When Ti2Ni2Si (space group Immm) is calculated with GGA-PBEsol, the lowest optical phonon frequency at Γ (imaginary shown as negative) is 148.5 1/cm.
We ran B3LYP on HfCl3Br (space group Pmn2_1) and found that its calculated smallest direct gap is 5.953 eV.
When Zn3S2Te (space group I-4m2) is calculated with WC, the calculated band-gap energy is 0.98 eV.
When IrCu2Al3 intermetallic (space group P-3m1) is calculated with rev-vdW-DF2, the DOS within ~0.2 eV of EF is 0.273 states/eV per atom.
We ran HSE on LaNb2Al4 intermetallic (space group I4/mmm) and found that its calculated band-gap energy is 0.00 eV.
When Cu3VSe3Te (space group R3m) is calculated with LDA+U, the volume per atom is 21.6 A^3/atom.
When the nickel germanide NiGe (space group Pmmn) is calculated with HSE, the lowest optical phonon frequency at Γ (imaginary shown as negative) is 123.6 1/cm.
When YScIn2N4 (space group C2/m) is calculated with HSE06+BSE, the n_BSE(589 nm) is 3.051.
When the silver indium aluminum telluride AgIn4AlTe8 (space group P-42m) is calculated with PET-OMAD-S (machine-learned potential), the lowest optical phonon frequency at Γ (imaginary shown as negative) is 31.18 1/cm, the orientation-averaged phonon thermal conductivity at 300 K is 1.299 W m⁻¹ K⁻¹, the in-plane (⊥ c) lattice thermal conductivity at 300 K is 1.536 W m⁻¹ K⁻¹, the lattice thermal conductivity parallel to c (300 K) is 0.823 W m⁻¹ K⁻¹ and the lattice thermal conductivity (κxx + κyy + κzz)/3 at 300 K with one isotope per element is 1.307 W m⁻¹ K⁻¹.
We ran HSE12s on Ag4IrCu (space group I422) and found that its DOS within ~0.2 eV of EF is 0.244 states/eV per atom.
When Mg3ZnSe4 (space group P-43m) is calculated with PBEsol+SOC, the calculated band-gap energy is 1.93 eV.
We ran HSE on the titanium iridium phosphide TiIrP (space group P-62m) and found that its ΔHf is -1.16 eV/atom.
When Ta2CrCo3 intermetallic (space group R-3m) is calculated with HSE, the elastic modulus C33 is 505.0 GPa, the elastic modulus C44 is 112.4 GPa, the max. Γ phonon freq. (computed cell) is 364.6 1/cm, the Poisson's ratio (Voigt–Reuss–Hill average) is 0.287, the longitudinal sound speed in the polycrystalline material is 5.899 km s⁻¹ and the shear sound speed (polycrystalline) is 3.223 km s⁻¹.
When B1 InN (-1% strain applied along the [111] axis) is calculated with HISS, the calculated band-gap energy is 2.06 eV. In the lab, unstrained InN (P63mc) shows a band gap of 0.7 eV (photoluminescence).
We ran CHGNet 0.3.0+D3(BJ) (machine-learned potential) on RbKZnSn intermetallic (space group P2_1/m) ((001) in-plane biaxial strain of +2.4%) (remark: doubtful: it relaxed to a cell whose proportions differ from the given one's by over 8%) and found that its lowest optical phonon frequency at Γ (imaginary shown as negative) is -76.93 1/cm.
When TaV2Ga intermetallic (space group P4/mmm) is calculated with MS-PBEl, the DOS within ~0.2 eV of EF is 0.763 states/eV per atom and the Fermi velocity averaged over the Fermi surface is 2.616 10⁵ m/s.
We ran HSE on Ga4BAs5 (space group I-4m2) (under uniaxial strain of +2% in the [100] direction, other dimensions fixed) and found that its lowest optical phonon frequency at Γ (imaginary shown as negative) is 65.73 1/cm.
We ran r2SCAN+D3(BJ) on BaFBr (space group Pnma) (remark: without LO-TO splitting) and found that its maximum zone-center phonon frequency (no LO-TO splitting) is 273 1/cm.
When CaZnOTe (space group P6_3mc) is calculated with HSE, the calculated band-gap energy is 2.55 eV.
When RbCsMgBrCl3 (space group I4mm) is calculated with HSE, the calculated band-gap energy is 5.77 eV.
We ran HSE12s on AlSiCN (space group P3m1) (+3% biaxial strain in the (11-20) plane, other dimensions held) and found that its calculated smallest direct gap is 4.739 eV.
We ran r²SCAN on wolframite-type MgWO4 ((001) in-plane biaxial strain of +0.8%) and found that its low-frequency dielectric constant is 13.4. Measurements on unstrained MgWO4 (P2/c) find a static permittivity of 18 (298 K, eps11 component, 5-500 kHz).
When BeZnSi2P4 (space group I-4) is calculated with GGA-PBEsol, the direction-averaged hole mass mh (harmonic mean) is 0.293 m_e, the G_VRH is 62.11 GPa, the modulus of elasticity (Hill average) is 153.1 GPa, the elastic modulus C11 is 153.9 GPa, the elastic modulus C12 is 63.68 GPa and the elastic modulus C13 is 66.60 GPa.
We ran HISS on the ruthenium germanide RuGe (space group Pnma) and found that its DOS within ~0.4 eV of EF is 0.439 states/eV per atom and its max. Γ phonon freq. (computed cell) is 295.9 1/cm.